Computed values

PET-OMat-S (machine-learned potential) predicts that double perovskite tricalcium tungstate (under biaxial strain of +1.2% in the (100) plane) (remark: without LO-TO splitting) has a highest Γ-point phonon frequency of 760 cm^-1. When unstrained Ca3WO6 (P21/c) is measured, the highest zone-centre phonon is 810 cm⁻¹ (polycrystal, Raman).